ZrTiGe₂Si₂ (space group C2, No. 5)
functional: OFR2
remark: doubtful: it includes the strain energy of another functional's geometry
formation energy: -0.46 eV/atom

Mo₃NbN₄ (space group I4/mmm, No. 139)
functional: mBEEF
N(E) within ~0.2 eV of EF: 0.684 states/eV per atom

ScY₂LuO₆ (space group P3m1, No. 156)
functional: MACE-MPA-0 (machine-learned potential)
remark: without LO-TO splitting
top zone-centre optical mode: 624 cm-1

SiO2 (space group P6322), +2.4% uniaxial strain along [0001]
functional: DFT-HSE06
average volume per atom: 16.0 Å³/atom
experiment: unstrained SiO2 (P3221): volume = 12.57 Å³/atom (diffraction)